Simulation summary

Compound  Symmetry  Case  Method  Remark  Result  observed
orthorhombic Cd₄SSeTe₂  #39  -  WC  -  m_e* 0.07 m_e  -
monoclinic Ba₂MnO₆W  #12  using the Sr₂MnWO₆ cell parameters  r²SCAN  -  shear modulus (VRH average) 87.23 GPa; aggregate Young's modulus Y (VRH) 227.0 GPa; largest local magnetic moment (spin contribution) 4.257 μ_B; Poisson's ratio from the Hill-averaged bulk and shear moduli 0.301; longitudinal sound speed in the polycrystalline material 6.245 km/s; transverse wave speed c_T in a polycrystalline solid 3.330 km/s  Ba2MnO6W (Fm-3m): ordered moment = 4.5 μB (for Mn, give or take 0.1, at 2 K, by neutron diffraction, on a powder)
orthorhombic MoNb₂TaW₁₂  #69  under an applied pressure of 12 GPa  r²SCAN  -  mean atomic volume 15.6 Å³ per atom  -
Rb2SrCaAsP  Pm  -  HSE  -  unit-cell parameter a 7.890 angstrom; lattice parameter b 5.262 angstrom; length of lattice vector c 10.52 angstrom; crystallographic density D_x 3.075 g/cm3; average nearest-neighbor distance 3.130 angstrom; angle between the a and c axes of the conventional cell 90.15 degrees  -
trigonal CrMoN₄V₂  #164  (0001) biaxial strain, ε = +2%  r²SCAN  -  strain along the (0001) plane normal -0.819 %  -
cubic Mg₄SSe₃  #215  -  PBEsol+SOC  -  computed direct band gap 2.500 eV  -
orthorhombic BaO₄PbSn  #36  -  GAM  -  computed direct band gap 2.799 eV  -
R-Nb₂O₅  #12  (010) biaxial strain, ε = +2%  LAK  -  harmonic mean of the directional hole effective masses 2.005 m_e  -
tetragonal AsGaO₂S  #99  -  r²SCAN  without LO-TO splitting  highest phonon wavenumber at q = 0 (without LO–TO splitting) 607 cm^-1  -
Hf2Al  I4/mmm  -  HSE  -  heat of formation -0.30 eV/atom  -
tetragonal LaOSc  #129  using the LaAlO cell parameters  r²SCAN  -  bulk elastic modulus 80 GPa  -
trigonal AgF₃Li₂  #164  -  TASK  -  m_e* 1.42 m_e  -